Computed values

Q: What does r2SCAN+rVV10 give for C9H7FeO4 [P-1]?
A: The calculated energy gap is 2.14 eV.

Q: What does GW (G0W0@r2SCAN) give for CoTa2O6 [P42/mnm]?
A: The calculated energy gap is 3.09 eV.
Experimentally, it has an optical gap of 3.22 eV (taking the gap as direct, at an unstated temperature, by diffuse reflectance, on a powder).